Calculated properties

Crystal	Space group	System	Functional	Remark	Calculated band gap [eV]	experiment
C2H8N4O3	No. 14	at 2 GPa	optB86b-vdW	-	5.19	-
Pt5Co2Sn	No. 139	on the lattice of Ni5Co2Sn	r2SCAN	-	0.00	-
C6H2Br4	No. 14	-	DD-RSH-CAM	-	5.73	-
Sb2O5	Pbam	-	HSE06	-	1.04	Sb2O5 (phase not stated): band gap 3.0 eV (anodic passive film on the metal)
EuCu4Sn2	No. 140	-	HISS	-	0.00	-
ordered Ge0.125Si0.875	No. 8	+1.6% biaxial strain in the (010) plane, other dimensions held	r2SCAN	-	0.69	-
Al2B2P3As	No. 156	-	HSE06	-	0.80	-
ZrNi3Ge2Si2	Pm	-	HSE06	-	0.00	-
Xe	Fm-3m	-	HSE12+SOC	-	7.27	Xe (solid): band gap 9.3 eV (at normal density)
Rh2O3(II)-type ferric oxide	-	-0.75% biaxial strain in the (100) plane	HSE06	-	2.18	unstrained Fe2O3 (hematite (alpha), R-3c): band gap 2.03 eV (powder, UV-vis diffuse reflectance)
CsAg2PS4	I-42m	-	HSE06@PBE	-	2.33	-
In2B3AsSb4	R3m	-	HSE06	-	0.00	-
AuRh7	No. 225	-	HSE06	-	0.00	-
InSiTe3	P-31m	+1% biaxial strain in the (0001) plane	HSE06+D3	-	1.04	-
ordered NbAl0.5Ga0.5	No. 43	-	LDA	-	0.00	-
In3GaP3Bi	No. 8	-	r2SCAN	-	0.00	-
Y4SnSbS2	No. 10	-1.6% biaxial strain in the (010) plane	HSE06	-	0.00	-
TiAsSe4	No. 10	on the lattice of TiAsS4	HSE06+D3(BJ)	-	0.00	-
Cs3SO4H	No. 215	-	HSE06	-	3.87	-
Ni5Cu2Au2	Immm	+2% biaxial strain in the (001) plane, other dimensions held	PBEsol	-	0.00	-
MnPd2Pt9	No. 123	-	AM05	-	0.00	-
PdAu2Zn5	No. 139	at 8 GPa	optB86b-vdW	-	0.00	-
Ga7AsSb6	No. 119	on the lattice of In7AsSb6	HISS+SOC	doubtful: so small a gap may close between the k-points	0.06	-
Ca4V3O10	No. 139	-	r2SCAN	-	0.00	-